## Al2SiC3 (P63mc)
PBE results
atomic volume: 10.8 Å³ per atom

## PtCu2Te (F-43m), no spin
r2SCAN results
atomic volume: 16.0 Å³ per atom

## LiScSi2O6 clinopyroxene (C2/c)
r2SCAN results
atomic volume: 11.0 Å³ per atom
experimental value: volume 11.02 Å³/atom (diffraction)

## PbZnOF2 (Cmcm)
r²SCAN+rVV10 results
atomic volume: 13.7 Å³ per atom